* Zn3CdTe2S2 (Amm2): r2SCAN+D3(BJ) ΔHf -0.68 eV atom⁻¹
* Ga3PAs2 (Imm2): r2SCAN0 theoretical min. direct gap 2.640 eV
* HfIn2Cl2Br4 (C2/m): MVS electron effective mass m* 1.43 m_e
* AgBSe2 (I-42d): r²SCAN crystal density 6.011 g cm⁻³, mean nearest-neighbour (NN) spacing 2.230 angstrom, lattice parameter a 5.783 angstrom, c-axis lattice parameter 9.140 angstrom, mean interatomic distance between boron and its 4 nearest neighbouring atoms 2.089 angstrom
* Zn3Ca2O5 (R3m): PBEsol theoretical band gap Eg 1.27 eV
* InScY2N4 (I4/mmm): PBEsol average volume per atom 13.2 Å^3/atom
* Rh3Ca2Sb (R-3m): HSE06 lowest zone-center optical phonon frequency (negative if imaginary) 86.04 cm⁻¹
* ZrAgAl (I4mm): r²SCAN phonon-induced electrical resistivity parallel to the basal plane at room temperature 14.65 μΩ-cm, phonon-limited resistivity along the c axis at room temperature 18.91 μΩ-cm, electron-phonon coupling constant λ 0.237, conduction-electron mean free path at room temperature 11.29 nm
* Sn2ZnY (P4/nmm), +1% biaxial strain in the (001) plane: TM theoretical band gap Eg 0.00 eV
* Pt2Hf (Cmcm): PBEsol average volume per atom 16.7 Å^3/atom
* PbMg2ZnSe4 (Pm), on the lattice of PbCd2ZnSe4: HSE06 mean nearest-neighbour (NN) spacing 2.594 angstrom, mean Mg-site bond distance (CN = 4) 2.627 angstrom
* NbAlMg2O6 (Fm-3m): PBEsol ΔHf -2.52 eV atom⁻¹
* VNbCSn (P-3m1): PET-MAD-S 1.6 (machine-learned potential) incompressibility 149 GPa
* HfSr2S4 (I4/mmm): PBE0 average volume per atom 25.7 Å^3/atom
* rhombohedral Sb2Te3, +1.2% shear strain between [1-100] and [11-20]: rVV10 (remark: without LO-TO splitting) maximum zone-center phonon frequency (no LO-TO splitting) 155 cm⁻¹ [lab value: unstrained Sb2Te3 (rhombohedral, R-3m): highest zone-centre phonon = 165 cm⁻¹ (Raman spectroscopy)]
* SrAsH (P2_1/m): PBEsol+SOC ΔHf -0.74 eV atom⁻¹
* NaAg2ScCl6 (R3): r2SCAN+SOC average volume per atom 23.9 Å^3/atom
* SrCaWMoO8 (I-4): r²SCAN average volume per atom 13.8 Å^3/atom
* Pd4HfLu3 (Cm): r²SCAN lattice parameter a 7.051 angstrom, unit-cell parameter b 9.005 angstrom, c-axis lattice parameter 5.373 angstrom, crystal density 11.64 g cm⁻³, mean nearest-neighbour (NN) spacing 2.771 angstrom, conventional-cell β 109.2 degrees
* Mg2As2S4BrCl (Cm): r²SCAN (remark: without LO-TO splitting) maximum zone-center phonon frequency (no LO-TO splitting) 386 cm⁻¹
* Ru2IrNi2Al5 (P4mm), +3% uniaxial strain along [100]: PBEsol average volume per atom 12.8 Å^3/atom
* GeBi2S2Te2 (R3m): vdW-DF3-opt1 ΔHf -0.30 eV atom⁻¹
* Zr2Ti2N3 (C2/m), on the lattice of Ti2V2N3: HSE06 density of electronic states g(E) within roughly 0.2 eV on either side of the Fermi level 0.286 states/eV per atom
* Pt2B (Fm-3m): LDA average volume per atom 12.5 Å^3/atom
* Au2HfMg (Fm-3m), on the lattice of MgHfPd2: optB88-vdW lowest zone-center optical phonon frequency (negative if imaginary) 97.11 cm⁻¹
* wurtzite CdS, +2% uniaxial strain along [0001]: LC-ωPBE theoretical min. direct gap 6.981 eV [lab value: unstrained CdS (wurtzite, P63mc): band gap = 2.45 eV (direct)]
* RaLi4Sb2 (R-3m), +1% biaxial strain in the (0001) plane: revTPSS theoretical min. direct gap 1.157 eV
* Y2InGaN4 (Amm2): PET-MAD-S 1.6 (machine-learned potential) Hill shear modulus 38.77 GPa, E_Hill 105.5 GPa, highest Gamma-point phonon wavenumber of the calculated cell 606.9 cm⁻¹, Poisson's ratio from the Hill-averaged bulk and shear moduli 0.361, polycrystalline longitudinal sound velocity 5.690 km s⁻¹, isotropic aggregate VS 2.652 km s⁻¹
* Ga2ZnGeN4 (Pm), on the lattice of ZnAl2GeN4: r²SCAN (remark: without LO-TO splitting) maximum zone-center phonon frequency (no LO-TO splitting) 823 cm⁻¹
* SnPtPd2 (P4/mmm): MS-B86bl average volume per atom 15.9 Å^3/atom
* La2MgBaO5 (Immm): HSE06 theoretical band gap Eg 4.02 eV
* Cd3Hg4Se2Te5 (R3m): PBEsol elastic tensor component C44 12.18 GPa, Poisson's ratio from the Hill-averaged bulk and shear moduli 0.356, polycrystalline longitudinal sound velocity 2.975 km s⁻¹, isotropic aggregate VS 1.405 km s⁻¹, Debye temperature from elastic wave velocities 147.3 K